First-principles data

## BaSi<sub>2</sub> [Pnma], Mo<sub>Si</sub> center (site 1 of 3), 1 out of 16
M06-SX results
remark: doubtful
computed widest band gap in the vicinity of the Fermi level: 0.561 eV
computed HOMO-LUMO gap: 0.561 eV
net spin magnetisation per cell: 2 μ_B
lab value: undoped BaSi2 (orthorhombic BaSi2 type, Pnma): band gap = 1.3 eV (300 K, indirect)

## MgHgS<sub>2</sub> [Cm], (010)-oriented surface, 9.4 Å slab
HISS results
remark: doubtful: it includes the strain energy of another functional's geometry
specific surface energy: 0.44 J/m2

## LaLu<sub>3</sub>Al<sub>4</sub>O<sub>12</sub> [Im-3m]
DFT (r2SCAN) results
remark: doubtful: the cell and its end members may not have kept one structure
excess enthalpy over a mechanical mixture of Pm-3m LaAlO<sub>3</sub> and Pm-3m LuAlO<sub>3</sub>: 6.313 meV atom⁻¹

## SnGeO3 [R-3], sheet, 1 layer
DFT (r2SCAN) results
ionisation energy: 5.91 eV

## Ca2Pt2GaSn3 [Cm], neutral Ca-on-Pt antisite (next to 3 Ca, 2 Ga and 4 Sn), 32-atom cell
r²SCAN+SOC results
electronic DOS in a window of about ±0.4 eV centered on the Fermi energy: 0.353 states/eV per atom

## CoAuCu4Sn6 [C2/m], (100) surface, 18.7 Å film
DFT-PBEsol results
work function Φ: 4.58 eV

## Ti<sub>5</sub>In [P-62m], neutral In<sub>Ti</sub> center (next to 2 In and 10 Ti), 36 atoms/cell
r²SCAN+SOC results
electronic DOS in a window of about ±0.4 eV centered on the Fermi energy: 1.011 states/eV per atom

## YVO<sub>4</sub> [I4<sub>1</sub>/amd]
WC results
computed widest band gap in the vicinity of the Fermi level: 2.875 eV
computed HOMO-LUMO gap: 2.875 eV
lab value: band gap = 3.8 eV (zircon, single crystal, optical absorption and reflectance)